Simulation summary

Al3InSb2P2 in P3m1; PET-MAD-S 1.6 (machine-learned potential); volume per atom 26 Å³ per atom
chalcopyrite GaAgSe2, at 1.5 GPa; B3PW91; calculated band-gap energy 1.7 eV; vs experiment: GaAgSe2 (I-42d) at ambient pressure: band gap 1.76 eV (single crystal, 295 K, optical absorption edge)
copper zinc arsenide (CuZnAs) in P63mc; SOGGA; average DOS within approximately ±0.2 eV of the Fermi level 0.092 states/eV per atom
magnesium bismuth hafnium oxide (MgBi2HfO6) in R3, sheared by +4.5% between the [11-20] and [0001] axes; SCAN; calculated lowest direct bandgap 3.620 eV
magnesium tantalum niobium nitride (Mg3TaNb2N6) in C2/m; PET-OMat-S (machine-learned potential); bulk modulus B0 207 GPa
ordered Cd0.5Zn0.5S in R3m; PBEsol; volume per atom 22 Å³ per atom
Cu2PS4 in I-42m; PBEsol; bulk modulus B0 47 GPa
GaNbO4 in I-4; PBEsol; lattice parameter along the a axis 5.960 Å; c-axis length 8.433 Å; crystal density 2.513 g/cm³; average nearest-neighbor distance ⟨dNN⟩ 1.822 Å; shortest O–neighbor distance in the first coordination shell 1.820 Å; maximum first-shell bond length around oxygen 1.832 Å
ZnGeO3 in Amm2; LDA; lowest zone-center optical phonon frequency (negative if imaginary) 35.73 1/cm
lutetium carbide (Lu5C) in R-3m; HSE06; formation energy from the elements -0.2 eV per atom
rhombohedral Al4C3 in R-3m; r2SCAN; calculated band-gap energy 1.7 eV; vs experiment: band gap 2.3 eV (single crystal, optical absorption)
3R-WSe2; r2SCAN+rVV10 (remark: without LO-TO splitting); highest optical phonon frequency at Γ 308 1/cm; vs experiment: WSe2 (P63/mmc): highest zone-centre phonon 310 cm⁻¹ (resonant Raman scattering)
Ag2Cu3In intermetallic in P-62m; AM05; average DOS within approximately ±0.2 eV of the Fermi level 0.297 states/eV per atom
NbNi4 in I4/m; HSE06 (remark: without LO-TO splitting); highest optical phonon frequency at Γ 240 1/cm
coesite (SiO2) in C2/c; rigid-ion Morse (force field); volume per atom 12 Å³ per atom; vs experiment: volume 12.71 Å³/atom (diffraction)
Zr2TiNbGe2 in P-4m2; HISS; volume per atom 18 Å³ per atom
barium lead hafnium oxide (BaPbHf2O6) in Cm; r2SCAN; Γ-point frequency of the computational cell's topmost phonon branch 633.7 1/cm
ordered Hf3Te0.5Se1.5 in Amm2, using the Ti6TeSe3 cell parameters; LDA; average DOS within approximately ±0.2 eV of the Fermi level 0.405 states/eV per atom
TaAgCu4 intermetallic in F-43m; r2SCAN; crystal density 11.41 g/cm³; average nearest-neighbor distance ⟨dNN⟩ 2.546 Å; lattice parameter along the a axis 6.812 Å; average Ta-site bond length (16 nearest neighbors) 2.855 Å
ordered Ta0.5Nb0.5As in Pc; PET-OMAD-S (machine-learned potential); vt (polycrystal) 2.839 km/s; elastic Debye temperature θD 365.6 K
calcium manganese nitride (Ca2MnN2) in C2/m; HSE06; net magnetic moment μ 0.0 Bohr magnetons per atom
cesium potassium silver antimonide (Cs3K2AgSb2) in R-3m, -3% (0001) biaxial strain; HSE06; calculated lowest direct bandgap 2.061 eV; E_strain 9.420 meV per atom; average in-plane normal stress (+ tensile, − compressive) -1.262 GPa
CdAg2SiSe3Te in Cm, +1.5% (100) biaxial strain; PBEsol (remark: without LO-TO splitting); highest optical phonon frequency at Γ 382 1/cm
NbAg3S2TeSe in Cm, -1% (001) biaxial strain; SevenNet-0 (machine-learned potential); volume per atom 30 Å³ per atom
Cs2SbO3F in I4mm; PBEsol+D3 (remark: without LO-TO splitting); highest optical phonon frequency at Γ 666 1/cm
tetragonal TiPbO3 in P4mm, +1.5% (110) biaxial strain; LDA; E_strain 3.651 meV per atom; average in-plane normal stress (+ tensile, − compressive) 3.206 GPa
Zr6Ti4CuAg in I4/mmm; optB86b-vdW; average DOS within approximately ±0.4 eV of the Fermi level 1.189 states/eV per atom
LaIn3 in I4/mmm; mBEEF; volume per atom 27 Å³ per atom
Ga4P2AsSb in I-42m; GFN1-xTB (tight binding); volume per atom 24 Å³ per atom
lanthanum tungsten nitride (LaWN3) in Pmc21; HSE06; formation energy from the elements -1.0 eV per atom
Al3InN2As2 in P3m1; HSE12s; average DOS within approximately ±0.2 eV of the Fermi level 0.037 states/eV per atom; VRH shear modulus G 46.23 GPa; aggregate Young's modulus Y (VRH) 121.3 GPa; C11 160.9 GPa; C12 82.70 GPa; C13 66.40 GPa
VPdNi2Ge2 in P4mm; PBEsol; volume per atom 13 Å³ per atom